How well do first-principles methods describe Na4CoO3 (Cc)?

Volume
- experiment: 14.67 Å³/atom (diffraction)
- calculated, PBE+U: 15.1 Å³/atom
- calculated, r²SCAN+U: 14.5 Å³/atom
- calculated, r²SCAN+rVV10: 14.21 Å³/atom
- calculated, PBE: 15.02 Å³/atom
- calculated, r2SCAN: 14.4 Å³/atom